Formula  Space group  System  Functional  Remark  Result  experiment
cubic perovskite calcium hafnate  Pm-3m, No. 221  pressure: 4 GPa  rVV10  doubtful  hole conductivity effective mass (directional harmonic mean) 1.264 m0  -
cubic lead titanate  Pm-3m, No. 221  -  SCAN  -  computed band-gap energy 1.98 eV  -
LuLaIr6B4  P6/mmm, No. 191  -  PET-OMat-S (machine-learned potential)  -  polycrystalline shear modulus in the Voigt-Reuss-Hill approximation 113.8 GPa; Hill Young's modulus EH 295.2 GPa; elastic stiffness coefficient c11 428.7 GPa; elastic stiffness coefficient c12 118.5 GPa; elastic stiffness coefficient c13 198.8 GPa; elastic stiffness coefficient c33 298.1 GPa  -
K2Ca2AsBi  P4mm  -  LAK  -  minimum optical phonon frequency ω_min at the Γ point (imaginary modes negative) 50.76 cm^-1  -
HfTi2SiO8  Pmmm  -  SevenNet-l3i5 (machine-learned potential)  -  V/N 10.7 Å³ per atom  -
Ta2O5 (tantalum pentoxide)  Cmmm, No. 65  -  LDA (VWN)  doubtful: it includes the strain energy of another functional's geometry  ΔE relative to I4/mmm -186.4 meV/atom  -
Ca2VTaO6  P21/m, No. 11  -  PBE+U  -  V/N 12.1 Å³ per atom  -
LiInPCl  R3m, No. 160  -  DFT-r2SCAN  -  electron band mass 0.47 m0  -
Li3SeS2  P4/mmm, No. 123  -  DFT-PBEsol  -  computed band-gap energy 0.00 eV  -
Sc2InAlN4  R-3m  -  PET-OMat-S+D3(BJ) (machine-learned potential)  -  V/N 10.8 Å³ per atom  -
Mg4HfN4  P-43m  -  DFT-PBE  without LO-TO splitting  maximum zone-center phonon frequency (no LO-TO splitting) 658 cm^-1  -
ordered Sr0.5Ca0.5TiO3  P4/mmm, No. 123  -  DFT-PBE  -  V/N 12.0 Å³ per atom  -
farringtonite Mg3P2O8  P21/c, No. 14  +3% shear deformation between [100] and [010]  DFT (LDA)  -  computed direct gap Eg,dir 4.923 eV  -
In3Cu5O4  C2/m, No. 12  pressure: 5 GPa  MACE-MPA-0 (machine-learned potential)  -  V/N 15.0 Å³ per atom  -
ordered In0.2Ga0.8N  R3m, No. 160  +3% biaxial (0001) strain at constant perpendicular cell length  DFT-PBEsol  -  electron band mass 0.07 m0  -
InTe (indium monotelluride)  R3m, No. 160  -  PBE+D3(BJ)  -  bulk modulus B0 24 GPa  InTe (I4/mcm): bulk modulus 28.7 GPa (high-pressure diffraction)
HfSiC2  P63mc, No. 186  +1.6% biaxial (0001) strain at constant perpendicular cell length  DFT-PBEsol  doubtful  E_strain 7.783 meV/atom  -
LuScO2Br2  P4mm, No. 99  (001) in-plane biaxial strain of -3.6%  PBE+D3(BJ)  -  V/N 17.8 Å³ per atom  -
W2MoSi6  C222, No. 21  (001) in-plane biaxial strain of -1%  DFT-PBE  -  E_strain 3.626 meV/atom; avg. in-plane stress (+ = tension) -4.275 GPa  -
IrPt2Ni5Si8  Pm  -1.2% biaxial strain in the (001) plane  DFT-PBEsol  -  largest Ni–ligand distance in the first coordination shell 2.761 Å; strain along the (001) plane normal 0.863 %  -
WTe2  -  sheet  DFT-PBE  -  computed band-gap energy 1.06 eV  -
ordered Sn0.125Si0.375Ge0.5  R3m, No. 160  (0001) in-plane biaxial strain of -1.5%  DFT-r2SCAN  -  DOS within ~0.2 eV of EF 0.050 states/eV per atom  -
rock-salt scandium antimonide  Fm-3m, No. 225  -  DFT-PBE  -  theoretical density 5.442 g cm⁻³; mean nearest-neighbour (NN) spacing 2.941 Å; cell length a 5.882 Å; mean Sb-site bond distance (CN = 6) 2.941 Å  a = 5.86 Å (rock-salt)
ordered Al0.5Ga1.5NSb  Cm, No. 8  -  DFT-PBE  -  computed band-gap energy 0.00 eV  -